CuSi26C27 (No. 216) by r²SCAN -> spontaneous magnetization 0.00 T
La7Ga16TaO36 (No. 1) by r²SCAN -> spontaneous magnetization 0.00 T
ilmenite-type MnVO3 (No. 2) by r2SCAN+U -> spontaneous magnetization 0.00 T, lowest energy among non-FM spin configurations, referenced to FM -9 meV per magnetic atom
Ru2B (No. 164) by r²SCAN -> spontaneous magnetization 0.00 T, unsigned degree of spin polarisation at EF 0.00 %
VAu4 (No. 87) by r²SCAN -> spontaneous magnetization 0.00 T, unsigned degree of spin polarisation at EF 0.00 %; vs lab value: saturation moment per atom = 0.2 μB (approximate, one of several experimental values)
GdPd3 (No. 221) by r²SCAN (remark: the magnetic order is undecided) -> spontaneous magnetization 0.00 T, unsigned degree of spin polarisation at EF 0.00 %, lowest energy among non-FM spin configurations, referenced to FM -1 meV per magnetic atom; vs lab value: saturation moment per atom = 1.75 μB (cubic AuCu3 type, 1.8 K, isothermal magnetisation)
Mn2GeI6 (No. 162) by r2SCAN+U+rVV10 -> spontaneous magnetization 0.00 T, lowest energy among non-FM spin configurations, referenced to FM -1 meV per magnetic atom
Sr2FeAlO6 (No. 225) by r²SCAN -> spontaneous magnetization 0.00 T, lowest energy among non-FM spin configurations, referenced to FM -32 meV per magnetic atom